First-principles data

According to SCAN, inyoite (CaB₃O₃(OH)₅·4H₂O) (remark: it relaxed far from the starting structure) has a formation energy per atom of -1.7 eV atom⁻¹.
At the vdW-DF-cx level, szomolnokite (FeSO4·H2O) in C2/c shows a formation energy per atom of -1.2 eV atom⁻¹. As measured, it has a formation enthalpy of -1243 kJ/mol for FeH2SO5, or -1.432 eV/atom (298.15 K, compiled experimental value).